Calculations on GaGeRuO6 [P42nm] with DFT-r2SCAN yield a maximum magnetic moment on an individual atom of 1.54 μB, a μ<sub>0M</sub> of 0.00 T and a ferromagnetic stabilization energy relative to the lowest competing magnetic order of -24 meV per magnetic atom.

With r2SCAN+rVV10, we obtain for Ta3Te5 [P21/m] (remark: the magnetic order is undecided) a maximum magnetic moment on an individual atom of 0.21 μB, a μ<sub>0M</sub> of 0.01 T, a magnitude of the spin polarization at the Fermi level of 19 % and a ferromagnetic stabilization energy relative to the lowest competing magnetic order of 1 meV per magnetic atom.

With r2SCAN+U, we obtain for grattarolaite (Fe3O3(PO4)) [R3m] a maximum magnetic moment on an individual atom of 3.85 μB, a μ<sub>0M</sub> of 0.00 T and a ferromagnetic stabilization energy relative to the lowest competing magnetic order of -171 meV per magnetic atom. As measured, it has an ordered moment of 4.14 μB (rhombohedral, for Fe, neutron powder diffraction).

With r2SCAN+U, we obtain for Ni2Fe3GaO8 [R3m] a maximum magnetic moment on an individual atom of 3.98 μB, a μ<sub>0M</sub> of 1.18 T and a ferromagnetic stabilization energy relative to the lowest competing magnetic order of -35 meV per magnetic atom.

With r2SCAN+rVV10, we obtain for VTeF [R-3m] a maximum magnetic moment on an individual atom of 2.26 μB, a μ<sub>0M</sub> of 0.00 T, a magnitude of the spin polarization at the Fermi level of 0.00 % and a ferromagnetic stabilization energy relative to the lowest competing magnetic order of -39 meV per magnetic atom.

With r2SCAN+U, we obtain for InGaV2O6 [Ibca] a maximum magnetic moment on an individual atom of 1.54 μB, a μ<sub>0M</sub> of 0.00 T and a ferromagnetic stabilization energy relative to the lowest competing magnetic order of -4 meV per magnetic atom.

With r2SCAN+rVV10, we obtain for Li2CrNb2S6 [P-3m1] a maximum magnetic moment on an individual atom of 2.63 μB, a μ<sub>0M</sub> of 0.00 T, a magnitude of the spin polarization at the Fermi level of 0.00 % and a ferromagnetic stabilization energy relative to the lowest competing magnetic order of -40 meV per magnetic atom.

With r2SCAN+U, we obtain for HfMoO4 [Pc] (remark: the magnetic order is undecided) a maximum magnetic moment on an individual atom of 1.32 μB, a μ<sub>0M</sub> of 0.37 T and a ferromagnetic stabilization energy relative to the lowest competing magnetic order of 0.0 meV per magnetic atom.

Calculations on Ti2O3 [Immm] with DFT-r2SCAN yield a maximum magnetic moment on an individual atom of 0.33 μB and a μ<sub>0M</sub> of 0.00 T.

Calculations on TiAu4 [I4/m] with DFT-r2SCAN yield a maximum magnetic moment on an individual atom of 0.57 μB, a μ<sub>0M</sub> of 0.00 T, a magnitude of the spin polarization at the Fermi level of 0.00 % and a ferromagnetic stabilization energy relative to the lowest competing magnetic order of -13 meV per magnetic atom.

With DFT-r2SCAN, we obtain for Al<sub>2</sub>MnSn [P1] a maximum magnetic moment on an individual atom of 3.40 μB, a μ<sub>0M</sub> of 0.00 T, a magnitude of the spin polarization at the Fermi level of 0.00 % and a ferromagnetic stabilization energy relative to the lowest competing magnetic order of -64 meV per magnetic atom.

With r2SCAN+U, we obtain for AuCrCuO<sub>5</sub> [P-1] (remark: the magnetic order is undecided) a maximum magnetic moment on an individual atom of 0.66 μB, a μ<sub>0M</sub> of 0.00 T, a magnitude of the spin polarization at the Fermi level of 0.00 % and a ferromagnetic stabilization energy relative to the lowest competing magnetic order of -5 meV per magnetic atom.

With DFT-r2SCAN, we obtain for CoNi<sub>5</sub>Si<sub>3</sub> [Pnma] (remark: the magnetic order is undecided) a maximum magnetic moment on an individual atom of 0.97 μB, a μ<sub>0M</sub> of 0.00 T, a magnitude of the spin polarization at the Fermi level of 0.00 % and a ferromagnetic stabilization energy relative to the lowest competing magnetic order of -1 meV per magnetic atom.

Calculations on GaLaO<sub>6</sub>SrTc [P-43m] with DFT-HSE06 yield a maximum magnetic moment on an individual atom of 1.61 μB, a μ<sub>0M</sub> of 0.15 T and a ferromagnetic stabilization energy relative to the lowest competing magnetic order of -222.8 meV per magnetic atom.

Calculations on BeNiO2 [P2/m] with DFT-HSE06 yield a maximum magnetic moment on an individual atom of 1.72 μB, a μ<sub>0M</sub> of 0.00 T and a ferromagnetic stabilization energy relative to the lowest competing magnetic order of -3 meV per magnetic atom.

Calculations on LiMoN<sub>2</sub> [P6<sub>3</sub>/mmc] with DFT-r2SCAN (remark: the magnetic order is undecided) yield a maximum magnetic moment on an individual atom of 0.11 μB, a μ<sub>0M</sub> of 0.08 T, a magnitude of the spin polarization at the Fermi level of 30 % and a ferromagnetic stabilization energy relative to the lowest competing magnetic order of 0.0 meV per magnetic atom.

With DFT-r2SCAN, we obtain for CrNiC [Pc] (remark: the magnetic order is undecided) a maximum magnetic moment on an individual atom of 1.70 μB, a μ<sub>0M</sub> of 0.00 T, a magnitude of the spin polarization at the Fermi level of 0.00 % and a ferromagnetic stabilization energy relative to the lowest competing magnetic order of -24 meV per magnetic atom.

With r2SCAN+U, we obtain for IrMnO<sub>6</sub>Ti [Pc] (remark: the magnetic order is undecided) a maximum magnetic moment on an individual atom of 2.79 μB, a μ<sub>0M</sub> of 0.38 T, a magnitude of the spin polarization at the Fermi level of 19 % and a ferromagnetic stabilization energy relative to the lowest competing magnetic order of 0.0 meV per magnetic atom.

With DFT-r2SCAN, we obtain for LaMnNi<sub>2</sub> [P6<sub>3</sub>/mmc] a maximum magnetic moment on an individual atom of 3.63 μB, a μ<sub>0M</sub> of 0.00 T, a magnitude of the spin polarization at the Fermi level of 0.00 % and a ferromagnetic stabilization energy relative to the lowest competing magnetic order of -104 meV per magnetic atom.

With DFT-r2SCAN, we obtain for F<sub>3</sub>FeO<sub>3</sub>W [R3] a maximum magnetic moment on an individual atom of 3.94 μB, a μ<sub>0M</sub> of 0.00 T and a ferromagnetic stabilization energy relative to the lowest competing magnetic order of -23 meV per magnetic atom.

With DFT-r2SCAN, we obtain for MnAu6Zn [P6/mmm] a maximum magnetic moment on an individual atom of 4.26 μB, a μ<sub>0M</sub> of 0.36 T, a magnitude of the spin polarization at the Fermi level of 15 % and a ferromagnetic stabilization energy relative to the lowest competing magnetic order of 15 meV per magnetic atom.

Calculations on FeO<sub>3</sub>Rh [P6<sub>3</sub>/mmc] with r2SCAN+U (remark: the magnetic order is undecided) yield a maximum magnetic moment on an individual atom of 3.76 μB, a μ<sub>0M</sub> of 0.36 T and a ferromagnetic stabilization energy relative to the lowest competing magnetic order of -262.5 meV per magnetic atom.

Calculations on Hf<sub>4</sub>Mg<sub>4</sub>N<sub>11</sub>V<sub>3</sub> [C2/m] with DFT-r2SCAN yield a maximum magnetic moment on an individual atom of 1.29 μB, a μ<sub>0M</sub> of 0.00 T and a magnitude of the spin polarization at the Fermi level of 0.00 %.

With DFT-r2SCAN, we obtain for O<sub>4</sub>RuTc [P2<sub>1</sub>] a maximum magnetic moment on an individual atom of 0.89 μB, a μ<sub>0M</sub> of 0.00 T and a ferromagnetic stabilization energy relative to the lowest competing magnetic order of -24 meV per magnetic atom.

Calculations on AsCrTi [P-62m] with DFT-r2SCAN yield a maximum magnetic moment on an individual atom of 2.55 μB, a μ<sub>0M</sub> of 0.55 T, a magnitude of the spin polarization at the Fermi level of 51 % and a ferromagnetic stabilization energy relative to the lowest competing magnetic order of 39 meV per magnetic atom.

Calculations on CoIrMnSi [F-43m] with DFT-r2SCAN yield a maximum magnetic moment on an individual atom of 3.42 μB, a μ<sub>0M</sub> of 1.18 T, a magnitude of the spin polarization at the Fermi level of 100 % and a ferromagnetic stabilization energy relative to the lowest competing magnetic order of 206 meV per magnetic atom.

With r2SCAN+U, we obtain for BMnO<sub>4</sub>V [Pnma] (remark: the magnetic order is undecided) a maximum magnetic moment on an individual atom of 4.13 μB, a μ<sub>0M</sub> of 0.00 T and a ferromagnetic stabilization energy relative to the lowest competing magnetic order of -30.8 meV per magnetic atom.

Calculations on MnNiSc [Imma] with DFT-r2SCAN yield a maximum magnetic moment on an individual atom of 3.29 μB, a μ<sub>0M</sub> of 0.78 T, a magnitude of the spin polarization at the Fermi level of 38 % and a ferromagnetic stabilization energy relative to the lowest competing magnetic order of 37 meV per magnetic atom.

Calculations on Co<sub>2</sub>FeHf<sub>3</sub>N [Fd-3m] with DFT-r2SCAN yield a maximum magnetic moment on an individual atom of 2.87 μB, a μ<sub>0M</sub> of 0.53 T, a magnitude of the spin polarization at the Fermi level of 23 % and a ferromagnetic stabilization energy relative to the lowest competing magnetic order of 153 meV per magnetic atom.

With r2SCAN+U, we obtain for Fe<sub>3</sub>MoO<sub>6</sub> [R-3] a maximum magnetic moment on an individual atom of 4.00 μB, a μ<sub>0M</sub> of 1.24 T and a ferromagnetic stabilization energy relative to the lowest competing magnetic order of -146.5 meV per magnetic atom.

With r2SCAN+U, we obtain for BaCuF<sub>7</sub>In [C2/c] (remark: the magnetic order is undecided) a maximum magnetic moment on an individual atom of 0.79 μB, a μ<sub>0M</sub> of 0.08 T and a ferromagnetic stabilization energy relative to the lowest competing magnetic order of 0.0 meV per magnetic atom.

With r2SCAN+rVV10, we obtain for CmPS<sub>3</sub> [I-42m] a maximum magnetic moment on an individual atom of 6.65 μB, a μ<sub>0M</sub> of 0.00 T and a ferromagnetic stabilization energy relative to the lowest competing magnetic order of -6 meV per magnetic atom.